Computed values

S₄TaW [P6̄m2, #187] was studied in PBE+D3(BJ), where its E_f equals -1.06 eV per atom.
La₂NiO₄ [Fmmm, #69] (+1.2% (110) biaxial strain) was studied in PBEsol (remark: doubtful: the gap is so narrow that the bands may be crossed or inverted), where its calculated VBM–CBM gap equals 0.09 eV. As measured, unstrained La2NiO4 (Cmce) has a band gap of 4.0 eV (charge-transfer gap from optical and X-ray absorption spectra).